DFT results

Task: estimate the HSE06 result for ZnThWO6 (P-1, No. 2).
Answer: calculated Eg (direct) 4.25 eV

Task: estimate the a learned potential, which relaxed it where DFT didn't result for GdPt6Ge3 (P-6m2, No. 187).
Answer: MLIP-relaxed volume 16.51 Å³/atom, ΔEf (MLIP-only relaxation) -0.585 eV per atom and energy above hull after MLIP-only relaxation 91 meV/atom

Task: estimate the HSE06 result for Cs5TaS4Cl2 (Pmmn).
Answer: net spin moment 0.00 Bohr magnetons per atom

Q: What does r2SCAN give for RbCo2H6 (Fd-3m, No. 227)?
A: The net spin moment is 0.11 Bohr magnetons per atom.

Task: estimate the r2SCAN result for TiMnSb (F-43m, No. 216).
Answer: maximum on-site magnetic moment 3.13 μB, net magnetization 0.35 T and absolute spin polarisation at the Fermi level 18 %

Task: estimate the GW (G0W0@HSE06) result for PdSeS (Pca21) (start: HSE06).
Answer: calculated electronic band gap 0.95 eV
In experiments on PdSeS (alloy, Pbca), the band gap is 0.65 eV.

Q: What does HSE06 give for SrZn2OS2 (Imm2, No. 44)?
A: The volume per atom is 19.6 Å³/atom.

Q: What does PBEsol give for EuAsO4 (I41/amd)?
A: The ΔE(f → empty bands) in the Hubbard-I limit is 8.9 eV.

Task: estimate the r2SCAN+rVV10 result for CsHPO3 (P-1).
Answer: net spin moment 0.00 Bohr magnetons per atom

Task: estimate the r2SCAN result for LiAl2SbO6 (Pmn21).
Answer: modulus of rigidity (G) 107.3 GPa and Young modulus 269 GPa

Task: estimate the r2SCAN+rVV10 result for Tl3SbSe3 (P213, No. 198).
Answer: density 7.65 g/cm3, decomposition energy (negative if stable) -12 meV/atom and cohesive energy (E_coh) 2.99 eV per atom

Task: estimate the r2SCAN+U result for Li4Ni3Fe4O11 (C2/m, No. 12).
Answer: volume per atom 8.9 Å³/atom